Calculated properties

* AgSb₃ (space group R-3m, no. 166): r²SCAN+rVV10 formation energy 0.1 eV/atom
* Hg2As3P (space group P21), temperature: 600, carriers: holes, doping: 19: r²SCAN mobility of holes at 600 K by AMSET along the second-best axis 24 cm²/(V s), share of polar phonons in the pure crystal's scattering of holes at 600 K 89 %, rate at which polar phonons scatter holes in the pure crystal at 600 K 94.1 per ps, mobility with 10¹⁹ holes per cm³ at 600 K by AMSET 24 cm²/(V s), conductivity with 10¹⁹ holes per cm³ at 600 K by AMSET 39 S/cm, peak power factor with holes at 600 K by AMSET along the best axis 33.9 μW/(cm K²)
* Ac₂CTe (space group R-3m, no. 166): r²SCAN magnetic moment 0.0 μB/atom
* SnHg₂Se₄ (space group P2₁2₁2₁, no. 19): r²SCAN+rVV10 volume 29 Å³/atom [expt.: SnHg2Se4 (I-4): volume = 27.55 Å³/atom (diffraction)]
* CuGd₂O₄ (space group I4/mmm, no. 139): r²SCAN+U lowest optical vibration at Γ 112 cm⁻¹
* (111)-oriented GaSc₂Si surface (space group Amm2, no. 38): r²SCAN surface energy 1.3 J/m2
* Bi2Te3-type In₂Te₃ (space group R-3m, no. 166): optB86b-vdW density 6.64 g/cm³, energy above competing phases 19 meV/atom, states at Fermi level 0.24 per eV per atom [expt.: In2Te3 (F-43m): density = 5.798 g/cm³ (X-ray)]
* Li24B3As3(PO4)8 (space group P321): r²SCAN with independent particles and HSE06's gap, at long wavelengths long-wave birefringence by independent particles 0.478, long-wave refractive index by independent particles 1.96